Computed values

[GLLB-SC] LiF (lithium fluoride) (space group Fm-3m): CBM effective mass = 0.90 mₑ
[r2SCAN] AlCuHf2 (space group P4/mmm): ΔEf = -0.25 eV atom⁻¹
[r2SCAN] Al5RhMoW (space group P4/mmm): cell volume per atom = 14.8 Å³/atom
[HSE06@PBE] MgCaGe2O6 (space group R-3): calculated min. direct gap = 5.735 eV
[rev-vdW-DF2] BN (boron nitride) (space group P-6m2), at 6 GPa: bulk modulus B = 185 GPa; vs measured: BN (cubic, F-43m) at ambient pressure: bulk modulus 369 GPa
[PBEsol] D022 NbAl3 (space group I4/mmm): average DOS within approximately ±0.2 eV of the Fermi level = 0.133 states/eV per atom, shear modulus (VRH average) = 110.8 GPa, isotropic Young's modulus in the Voigt–Reuss–Hill (VRH) scheme = 260.5 GPa, stiffness matrix element C11 = 258.4 GPa, stiffness matrix element C12 = 101.2 GPa, stiffness matrix element C13 = 50.42 GPa
[PET-OMat-S (machine-learned potential)] Ga2InPAs2 (space group I-4m2): cell volume per atom = 24.6 Å³/atom
[PBEsol] Zn2CaP2 (space group P-3m1), -2% uniaxial strain along [0001]: a = 4.002 Å, lattice parameter c = 6.598 Å, ρ_calc = 4.225 g/cm³, average nearest-neighbor distance ⟨dNN⟩ = 2.505 Å, minimum first-shell distance around P = 2.413 Å, distance from phosphorus to the furthest atom in its first coordination sphere = 2.477 Å; vs measured: unstrained Zn2CaP2 (P-3m1): a = 4.038, c = 6.836 Å (diffraction)
[LDA] zinc-blende ZnS: shear modulus (VRH average) = 37.00 GPa, isotropic Young's modulus in the Voigt–Reuss–Hill (VRH) scheme = 97.30 GPa, stiffness matrix element C11 = 117.3 GPa, stiffness matrix element C12 = 72.60 GPa, stiffness matrix element C44 = 51.84 GPa; vs measured: shear modulus 33 GPa (cubic, polycrystal, 293 K), Young's modulus 74.5 GPa (zinc blende), C11 107 GPa (cubic), C12 65.34 GPa (cubic, single crystal, 298 K), C44 46.2 GPa (cubic ZnS structure)
[PBEsol] TiRu2 (space group Cmmm): Debye temperature from elastic wave velocities = 382.6 K
[SevenNet-0 (machine-learned potential)] CoRuZrSi2 (space group I-4m2): stiffness matrix element C44 = 46.42 GPa, Poisson's ratio νH in the Hill approximation = 0.374, longitudinal wave velocity of the polycrystalline aggregate = 5.933 km/s, shear sound speed (polycrystalline) = 2.661 km/s, Debye temperature from elastic wave velocities = 364.9 K
[GFN1-xTB (tight binding)] B3N2As (space group I-4m2), -2% uniaxial strain along [100]: strain energy per atom = 6.006 meV/atom, uniaxial stress (tension positive) = -11.88 GPa
[PBEsol] NbC2 (space group P6/mmm): cell volume per atom = 8.8 Å³/atom
[GLLB-SC] CaCN2 (space group R-3m), at 10 GPa: calculated E_gap = 6.44 eV
[PBEsol] VNbTi2N4 (space group Cmmm): calculated E_gap = 0.00 eV
[PBEsol] ordered Sc0.5In0.5N (space group R3m), -1.6% biaxial strain in the (0001) plane: calculated min. direct gap = 1.383 eV